Simulation summary

1. disodium chromate (Na2CrO4) in No. 121, (100) surface, thickness t = 11.0 Å: r2SCAN meta-GGA surface energy γ 0.29 J m-2
2. Sr2Sb2Te in No. 139, (100) surface, thickness t = 6.4 Å: DFT (PBEsol) (remark: doubtful) density of states within about 0.2 eV of the Fermi energy 0.516 states/eV per atom
3. Hf3Zr3CoAl2 in No. 189: rSCAN density of states within about 0.4 eV of the Fermi energy 0.916 states/eV per atom
4. In3N2P in No. 9, neutral O interstitial, simulation box of 36 atoms: r2SCAN meta-GGA computed HOMO-LUMO energy gap ΔEHL 0.000 eV
5. Y2Ag2Mg2Ga in No. 8: DFT-LDA (remark: doubtful: it includes the strain energy of another functional's geometry) ΔH_mix relative to Y2Ag2Ga3 (C2/m) and Y2Ag2Mg3 (C2/m) 6.301 meV atom⁻¹
6. ordered Sn0.2Ge0.8Te in No. 8: PET-OMat-S (machine-learned potential) K0 30 GPa
7. TiFe2Ir in No. 216, Ru dopant on an Ir site, 1 out of 8: DFT (PBEsol) substitutional energy 0.54 eV
8. HfPd6Zn5 in Cmmm, (010) surface, 6.0 Å film: DFT (PBEsol) density of states within about 0.2 eV of the Fermi energy 0.626 states/eV per atom
9. FeIr2Rh in No. 139, (100) surface, thickness t = 3.8 Å: PET-OMat-S (machine-learned potential) surface energy γ 2.66 J m-2
10. La4Ni3O8 in I4/mmm, Se substituting for Ni (site 2 of 2), 1 in 6: r2SCAN meta-GGA density of states within about 0.4 eV of the Fermi energy 0.103 states/eV per atom, net spin magnetisation per cell 4 Bohr magnetons, maximum spin magnetic moment on a single atom 0.858 Bohr magnetons
11. MoW2Pt12 in No. 87: DFT (PBEsol) E_f -0.29 eV atom⁻¹
12. ordered Mg0.625Zn0.375O in No. 156: r2SCAN meta-GGA computed largest energy gap near the Fermi level 2.409 eV, computed HOMO-LUMO energy gap ΔEHL 2.409 eV
13. Pt2Ni6Ge3Si5 in No. 6: SG4 density of states within about 0.4 eV of the Fermi energy 0.323 states/eV per atom
14. Cd3Hg2S3Se2 in No. 5, (100) surface, thickness t = 9.4 Å: HSEsol conduction band minimum below the vacuum level 4.48 eV
15. Hf3Mn2Pd in P4/mmm, (110) surface, 6.7 Å film: HSEsol density of states within about 0.2 eV of the Fermi energy 0.590 states/eV per atom, spin polarization near the Fermi level -27.78 %, maximum spin magnetic moment on a single atom 3.699 Bohr magnetons
16. Sr2FeO3 in No. 71, (010) surface, thickness t = 7.6 Å: MVS maximum spin magnetic moment on a single atom 3.649 Bohr magnetons
17. Hf2Ge in No. 140, Cd dopant on a Ge site, 1 out of 8: r2SCAN meta-GGA density of states within about 0.4 eV of the Fermi energy 0.514 states/eV per atom
18. Pd8Cu3 in No. 12, (100) surface, thickness t = 8.3 Å: MEAM (force field) surface energy γ 1.74 J m-2
19. Sr2LaF8 in Immm, (001) surface, 18.2 Å film: r2SCAN meta-GGA WF 6.64 eV
20. CuHgSI in Pna21, (010) surface, 12.5 Å film: HSE06 hybrid DFT ionization energy 6.03 eV
21. RhCu8 in I4/mmm, Li substituting for Cu (next to 10 Cu and 2 Rh), 1 in 24: r2SCAN meta-GGA density of states within about 0.4 eV of the Fermi energy 0.422 states/eV per atom
22. Mg3Pd2Au4Zn3 in No. 44: SevenNet-0 (machine-learned potential) (remark: doubtful: it relaxed to a cell whose proportions differ from the given one's by over 8%) VRH shear modulus G 10.54 GPa, Young's modulus (Voigt–Reuss–Hill average) 30.56 GPa, highest zone-center phonon frequency of the computed cell 235.8 cm⁻¹, Poisson's ratio (Voigt–Reuss–Hill average) 0.450, aggregate compressional wave velocity VP 3.280 km/s, vt (polycrystal) 0.992 km/s
23. AgCuO2 in No. 194, neutral vacant O site, vs. pure elements, 32 atoms/cell: DFT (PBEsol) (remark: doubtful) formation energy 1.16 eV
24. SiBiTe3 in No. 148: r2SCAN+D3(BJ) computed minimum vertical band gap 1.051 eV [measured: band gap 0.25 eV (infrared absorption edge)]